DFT results

1. Pt4Zn [I4/m], (100) surface: r²SCAN surface energy 1.8 J/m2
2. Li8PbHg4Sn3Te16 [P-4m2, tetragonal]: r2SCAN+rVV10 bulk modulus 29 GPa
3. RbCu9Sn4 [R-3m, rhombohedral]: r2SCAN+rVV10, with faces that a learned potential relaxed and DFT didn't formation energy of a 5 nm particle, from slabs that a learned potential relaxed and DFT didn't 0.125 eV per atom
4. K8Bi3Pa5O24 [P4/m, tetragonal]: r²SCAN volume 16 Å³/atom
5. Pd6SnSi2 [P-6, hexagonal]: r²SCAN volume 15 Å³/atom
6. Nd2Ni2Sn [Immm], (011) surface, no spin: r²SCAN surface energy 1.2 J/m2
7. B33 HfPt [Cmcm]: r²SCAN energy of formation -1.2 eV/atom; vs experiment: formation enthalpy = -226 kJ/mol (experimental value quoted from Gachon et al.)
8. Sr4Ti3GeO12 [Im-3m]: r²SCAN shear modulus 125 GPa, Young's modulus 308 GPa
9. Nb11RuSi24 [C222, orthorhombic]: r²SCAN energy of formation -0.5 eV/atom
10. Zn2AuRe2SbO14 [P-31c, trigonal]: r2SCAN+rVV10 bulk modulus 58 GPa
11. V4ZnSb2 [I4/mcm, tetragonal]: r2SCAN+rVV10 shear modulus 65 GPa, Young's modulus 157 GPa
12. Co2Cr3O12 [Pbcn, orthorhombic]: HSE06 calculated band gap 2.8 eV
13. BiAlCl4 [R3, rhombohedral]: r²SCAN density 2.62 g/cm³, energy above competing phases 35 meV/atom, cohesive energy 3.26 eV/atom
14. EuP5O14 [P21/c, monoclinic]: r²SCAN (remark: the magnetic order is undecided) largest atomic moment 5.94 μB, magnetisation 0.27 T, lead of parallel spins over the best other order 0.0 meV per magnetic atom
15. NaLa2NS2 [P-3m1]: r²SCAN net moment 0.0 μB/atom
16. germanium monosulfide (GeS) [P21/m, monoclinic]: r2SCAN+rVV10 energy above competing phases 37 meV/atom
17. Ca7PbNb8F48 [R3m, rhombohedral]: HSE06 calculated band gap 2.3 eV
18. Ba2HfTe4 [Pbam, orthorhombic]: r2SCAN+rVV10 volume 38 Å³/atom
19. Ge2As2S6ClF [P-1, triclinic]: HSE06+D3 volume 24 Å³/atom
20. Fe11B3 [Fm-3m, cubic]: r²SCAN largest atomic moment 3.06 μB, magnetisation 2.11 T, size of the spin polarisation at Fermi level 50 %, lead of parallel spins over the best other order 95 meV per magnetic atom
21. NaLi5Ni6Sn6 [P21/m, monoclinic], (102)-oriented surface, NM calculation: r²SCAN work function 3.2 eV
22. BeZnAsI [Pna21, orthorhombic]: r2SCAN+rVV10 energy of formation -0.3 eV/atom
23. La4Mg3W3O18 [C2, monoclinic]: HSE06 volume 13 Å³/atom
24. calcium pyroantimonate (Ca2Sb2O7) [Fd-3m, cubic]: HSEsol calculated least direct gap 1.75 eV, density 5.36 g/cm³, energy above competing phases 29 meV/atom